DFT results

According to DFT-r2SCAN, trigonal NbMoN2 (space group P-3m1, trigonal) (using the VMoN2 cell parameters) has a density of states within about 0.4 eV of the Fermi level of 0.359 states/eV per atom.
According to PET-OMat-S (machine-learned potential), monoclinic Ca2SiN2Cl2 (space group C2/m, monoclinic) (at p = 2 GPa) has a volume of 19.5 Å³/atom.
At the DFT-PBEsol level, tetragonal AgAuSn (space group I4/mmm, tetragonal) (+3% [110] uniaxial strain) shows a density of states within about 0.2 eV of the Fermi level of 0.346 states/eV per atom and a uniaxial stress, positive in tension of 2.352 GPa.
At the DFT-r2SCAN level, fluorite-type PtSn2 (space group Fm-3m, cubic) shows an elastic constant C44 of 24.77 GPa, a Poisson's ratio (Hill average) of 0.380, a longitudinal speed of sound in a polycrystal of 3.688 km/s, a transverse speed of sound in a polycrystal of 1.623 km/s and an elastic Debye temperature of 192.8 K.
At the PBE+D3(BJ) level, trigonal HfTiS4 (space group P-3m1, trigonal) (ε_biax = -2% in the (0001) plane) shows a lowest optical phonon at the zone centre (negative if imaginary) of 35.40 cm⁻¹.
According to PBE0@PBE, tetragonal Zr2PbSiO8 (space group I-4m2, tetragonal) (+1.6% [001] uniaxial strain) has a theoretical smallest direct gap of 4.610 eV.
According to DFT-PBE, GeSi2O6 (space group C2) has a formation energy of -2.39 eV/atom.
According to PET-OMAD-S (machine-learned potential), β-tridymite SiO2 (space group P63/mmc, hexagonal) (-1.2% [11-20] uniaxial strain) has a volume of 17.1 Å³/atom. In the lab, unstrained SiO2 (P63/mmc) shows a volume of 15.23 Å³/atom (diffraction).
According to PBE+D4, trigonal CdZn3Te4 (space group P3m1, trigonal) (+0.5% [0001] uniaxial strain) has a volume of 29.9 Å³/atom.
At the PBE+D3(BJ) level, trigonal WAsBr (space group P3m1, trigonal) shows a density of 9.646 g/cm³, a mean distance to the nearest neighbour of 2.595 Å, a lattice constant a of 3.195 Å and a lattice constant c of 26.39 Å.
At the DFT-r2SCAN level, orthorhombic TaNbO4 (space group Pmmm, orthorhombic) (-1.2% [010] uniaxial strain) shows a longest distance from Ta to its first shell of neighbours of 2.064 Å and a mean transverse strain of 0.312 %.
According to DFT-r2SCAN, ZnHF (space group F-43m) has a volume of 9.7 Å³/atom.
At the LAK level, cubic Au (space group Fm-3m, cubic) shows a density of states within about 0.2 eV of the Fermi level of 0.277 states/eV per atom, a mean Fermi velocity of 14.40 10⁵ m/s, a shear modulus (Hill average) of 11.72 GPa, a Young's modulus (Hill average) of 33.83 GPa, an elastic constant C11 of 109.9 GPa and an elastic constant C12 of 95.08 GPa. As measured, it has a shear modulus of 28.5 GPa (fcc), a Young's modulus of 80 GPa (fcc, 293 K), a C11 of 186 GPa (fcc) and a C12 of 162.98 GPa (single crystal, 296.5 K).
According to DFT-PBEsol, cubic Co3S4 (space group Fd-3m, cubic) (ε_biax = +2.25% in the (001) plane) has a density of 5.190 g/cm³, a mean distance to the nearest neighbour of 2.144 Å, a shortest distance from Co to its first shell of neighbours of 2.112 Å, a longest distance from Co to its first shell of neighbours of 2.246 Å and a strain normal to the (001) plane of -2.439 %. In experiments on unstrained Co3S4 (linnaeite, Fd-3m), the density is 4.8 g/cm³.
According to DFT-r2SCAN, cubic Mg2Pb (space group Fm-3m, cubic) (at p = 3 GPa) has a volume of 24.9 Å³/atom. Measurements on Mg2Pb (Fm-3m) at ambient pressure find a volume of 26.38 Å³/atom (293 K, diffraction).
At the DFT (LDA) level, cubic Mg2AuAg (space group Fm-3m, cubic) (ε_biax = +1.5% in the (111) plane) shows a density of states within about 0.2 eV of the Fermi level of 0.264 states/eV per atom, a mean Fermi velocity of 12.78 10⁵ m/s and a mean in-plane stress, positive in tension of 2.660 GPa.
According to PET-OMAD-S (machine-learned potential), hexagonal-diamond Ge (space group P63/mmc) has a volume of 22.8 Å³/atom. As measured, Ge (Fd-3m) has a volume of 22.63 Å³/atom (diffraction).
At the PET-OMat-S+D3(BJ) (machine-learned potential) level, rhombohedral Sb2Se2Te (space group R3m, rhombohedral) (remark: without LO-TO splitting) shows a highest zone-center phonon of 191 cm-1.
According to DFT-PBEsol, zinc-blende GaP (space group F-43m) has a bulk modulus of 85 GPa. As measured, GaP (F-43m) has a bulk modulus of 91 GPa (zincblende).
At the r2SCAN+rVV10 level, orthorhombic Cs2O (space group Pnnm, orthorhombic) (remark: doubtful: it includes the strain energy of another functional's geometry) shows a formation energy of -1.15 eV/atom. Experimentally, Cs2O (hexagonal, R-3m) has a formation enthalpy of -346 kJ/mol (298 K).
At the DFT-r2SCAN level, hexagonal V6CoCu (space group P-6m2, hexagonal) shows a magnetic moment of 0.56 μB/atom.
At the DFT-PBEsol level, zinc-blende BP (space group F-43m, cubic) (ε_biax = +0.75% in the (001) plane) shows an energy relative to the unstrained cell of 1.544 meV/atom and a mean in-plane stress, positive in tension of 2.759 GPa.
At the r2SCAN+rVV10 level, cubic KRe2S6 (space group Fd-3m, cubic) shows a density of states within about 0.4 eV of the Fermi level of 0.853 states/eV per atom.
According to DFT-r2SCAN, hexagonal NaMg4VO7 (space group P63mc, hexagonal) has a largest spin moment on one atom of 0.000 μB.